B1 VC by DFT (r2SCAN) → volume 8.9 Å³/atom; vs experiment: volume 9.14 Å³/atom (diffraction)